W2MoN3 in No. 38 / DFT-PBEsol / volume: 10.0 A^3/atom
Fe in No. 225 / DFT-PBEsol (remark: doubtful) / volume: 9.9 A^3/atom [experiment: volume 11.58 Å³/atom (diffraction)]
CaAl2SnO6 in No. 155, at p = 5 GPa / DFT-PBEsol / volume: 9.8 A^3/atom
HfTiNb2Si4 in No. 47 / DFT-PBE / volume: 16.1 A^3/atom
orthorhombic Ag2SO4 in No. 70 / r2SCAN+D4 / volume: 13.5 A^3/atom [experiment: volume 13.40 Å³/atom (diffraction)]
hexagonal Mg2Ni in P6222, at 5 GPa / SevenNet-0 (machine-learned potential) / volume: 16.1 A^3/atom [experiment: Mg2Ni (P6222) at ambient pressure: volume 17.25 Å³/atom (diffraction)]
face-centered cubic Ru / DFT (LDA) / volume: 13.2 A^3/atom [experiment: Ru (P63/mmc): volume 13.57 Å³/atom (diffraction)]
Al3NPAs in P3m1, -0.8% biaxial strain in the (0001) plane / DFT (LDA) / volume: 16.9 A^3/atom
Hg2SSe in No. 156 / DFT-r2SCAN / volume: 27.9 A^3/atom
ZrNbTi2Si4 in No. 47, at p = 2.5 GPa / PET-OMat-S (machine-learned potential) / volume: 15.7 A^3/atom
CrPtPdNi in No. 65 / DFT-PBE / volume: 13.8 A^3/atom
LaScAl2O6 in No. 44, at p = 3 GPa / MACE-MPA-0 (machine-learned potential) / volume: 10.4 A^3/atom